PtSn3S8 in R-3m
functional: HSE
theoretical band gap: 1.8 eV

BaSe2S in P-421m, -3% uniaxial strain along [100]
functional: HISS
theoretical band gap: 2.2 eV

PtB in Pnma
functional: HSE
theoretical band gap: 0.0 eV

Fe$_{3}$As$_{2}$ in P$\bar{3}$m1
functional: HSE
remark: doubtful: the cell isn't fully relaxed
theoretical band gap: 0.0 eV

AlIn$_{2}$As$_{2}$Sb in I$\bar{4}$m2, at a pressure of 6 GPa
functional: r2SCAN0
theoretical band gap: 2.1 eV

LiMgTeI in P3m1
functional: DD-r2SCANH
theoretical band gap: 4.4 eV

GaLiSe$_{2}$ in P$\bar{4}$m2
functional: GW (G0W0 from HSE06)
theoretical band gap: 3.1 eV
measured: GaLiSe2 (Pna21): band gap = 3.57 eV

Ga$_{2}$MgSe$_{4}$ in Fd$\bar{3}$m, with the lattice vectors of MgSc$_{2}$Se$_{4}$
functional: GW (G0W0 from r2SCAN)
theoretical band gap: 1.3 eV
measured: unstrained Ga2MgSe4 (defect chalcopyrite-like, tetragonal, I-4): band gap = 2.96 eV (powder, 300 K, UV-Vis-NIR diffuse reflectance)

TiSiC$_{2}$ in Pmc2$_{1}$
functional: HSE
theoretical band gap: 1.4 eV

Sr2MgMoO6 in P-1
functional: HSE
theoretical band gap: 3.6 eV
measured: optical gap = 2.7 eV (at room temperature, from the onset of optical absorption)

InPdTiLi in F$\bar{4}$3m
functional: SCAN
theoretical band gap: 0.7 eV

InPtZrLi in F$\bar{4}$3m, (001) biaxial strain, ε$_{∥}$ = +2%, ε$_{⊥}$ = 0
functional: WC
theoretical band gap: 1.0 eV